Simulation summary

Q: What does PBE+D3(BJ) give for WSSe in P3m1?
A: The ρ is 8.783 g/cc, the nearest-neighbor distance averaged over all atoms is 2.462 Å, the unit-cell parameter a is 3.215 Å and the c is 24.91 Å.

Task: estimate the GGA-PBE result for ZrHg3 in Pm-3m.
Answer: ρ 13.06 g/cc, nearest-neighbor distance averaged over all atoms 3.147 Å, unit-cell parameter a 4.450 Å and mean bond length between the Hg site and its 12 nearest neighbours 3.147 Å
Experimentally, ZrHg3 (Pm-3m) has a = 4.365 Å (X-ray powder diffraction).